First-principles data

r²SCAN run on Sn (space group No. 63), -3% biaxial strain parallel to (001) finished: volume per atom = 36.7 Å^3/atom [measured: unstrained Sn (I41/amd): volume 27.05 Å³/atom (diffraction)]
HSE run on ZrScZn4 (space group No. 186) finished: volume per atom = 17.0 Å^3/atom
PET-OMAD-S+D3(BJ) (machine-learned potential) run on Bi7SbSe12 (space group Pm) finished: volume per atom = 25.7 Å^3/atom
GGA-PBEsol run on SnGa4S7 (space group No. 7), -1% biaxial strain parallel to (001) finished: directionally averaged hole effective mass (harmonic mean) = 1.135 mₑ, energy relative to the unstrained structure = 1.395 meV/atom, average in-plane normal stress (+ tensile, − compressive) = -0.862 GPa